DFT results

Formula, Space group, System, experiment, Method, Remark, Result
PbCaBa2Ge4O12, "I4/mmm, No. 139", -, -, GGA-PBEsol, -, E_f -2.05 eV per atom
tetragonal rutile SnO2, -, "(001) face, thickness t = 6.5 Å", SnO2 (P42/mnm): electron affinity 4.8 eV, GGA-PBE, -, conduction band minimum below the vacuum level 6.11 eV
wurtzite GaP, -, "(11-20) face, thickness t = 11.6 Å", "GaP (P63mc): band gap 2.19 eV (nanostructure, film, 10 K, photoluminescence excitation)", HSE06@PBE, -, calculated band gap Eg 2.18 eV
rock-salt PbSe, "Fm-3m, No. 225", "(001) face, thickness t = 15.5 Å", -, r²SCAN, -, mean nearest-neighbour distance 2.953 angstrom; z_max − z_min of the slab's atomic positions 12.20 angstrom; shortest nearest-neighbor distance 2.902 angstrom
Hg2CdS3, "P3m1, No. 156", "Sb_Hg (site 1 of 2), 1/8 substitution", -, GGA-PBEsol, -, lattice parameter a 4.180 angstrom; lattice parameter c 10.29 angstrom; average distance from the dopant site to its 4 nearest neighbors 2.658 angstrom; relative change in volume per atom 2.639 %
ordered Mg0.75Cd0.25O, "Pm-3m, No. 221", -, -, PBE+D3(BJ), doubtful: it includes the strain energy of another functional's geometry, enthalpy of mixing ΔH_mix from the Fm-3m end members MgO and CdO 132.3 meV atom⁻¹
Al2CTe, "R3m, No. 160", -, -, PET-MAD-S 1.6 (machine-learned potential), -, lowest ω_opt(Γ) (< 0 if imaginary) 117.7 1/cm
Al3CuNi2, "Cmmm, No. 65", "neutral Ni_Cu, supercell size: 24 atoms", -, GGA-PBE, -, density of states N(E) averaged over approximately EF ± 0.4 eV 0.335 states/eV per atom
C49 HfSi2, -, "(100) face, thickness t = 7.3 Å", -, MACE-MPA-0 (machine-learned potential), -, surface energy 2.09 J/m2
SiGeO4, Cmmm, "(100) surface, 12.3 Å film", -, optB88-vdW, doubtful: it includes the strain energy of another functional's geometry, surface energy 1.45 J/m2
IrRu, "P-6m2, No. 187", "(11-20) face, thickness t = 5.5 Å", -, GGA-PBE, -, density of states N(E) averaged over approximately EF ± 0.2 eV 1.653 states/eV per atom
Al2Nb3HfC2, "P3m1, No. 156", "Ta_Nb (site 2 of 3), 1/12 substitution", -, LAK, -, density of states N(E) averaged over approximately EF ± 0.4 eV 0.326 states/eV per atom